## MnFe (space group P-6m2, no. 187)
r²SCAN results
mean atomic volume: 10.1 Å3/atom

## CdZn5S4Se2 (space group P3m1, no. 156)
PBEsol+D3(BJ)+U results
mean atomic volume: 19.8 Å3/atom

## lanthanum oxyiodide (space group P4/nmm, no. 129)
r2SCAN+D3(BJ) results
mean atomic volume: 26.3 Å3/atom
experiment: volume = 26.12 Å³/atom (diffraction)

## PtAu3 (space group C2/m)
GGA-PBEsol results
mean atomic volume: 16.5 Å3/atom

## MoCuZn2 (space group P4/mmm, no. 123)
r2SCAN+SOC results
mean atomic volume: 13.5 Å3/atom

## Ba3Mg2As4 (space group C2/m), at 1.5 GPa
SOGGA results
mean atomic volume: 27.5 Å3/atom

## Cs2KNaOI2 (space group Immm, no. 71), +1.2% biaxial strain in the (001) plane
GGA-PBEsol results
mean atomic volume: 37.3 Å3/atom

## delta′-niobium mononitride (space group P6_3/mmc, no. 194)
HSE12 results
mean atomic volume: 10.4 Å3/atom
experiment: volume = 10.55 Å³/atom (diffraction)